First-principles data

Compound & Symmetry & lab value & Method & Result \\
\hline
SrNiSi & P4/nmm & - & HISS+SOC & density of states within about 0.2 eV of the Fermi level 0.541 states/eV per atom \\
In$_{2}$GaAsBi$_{2}$ & #119 & - & LDA & bulk modulus 47 GPa \\
BaAl$_{2}$O$_{4}$ & #40 & BaAl2O4 (P63): formation enthalpy = -2324 kJ/mol (298 K, Kubaschewski's thermochemical tables) & PBEsol+D3 & energy of formation -3.2 eV per atom \\
AgAlSiTeSe3 & P1 & - & TASK & mean electron mass 0.77 electron masses \\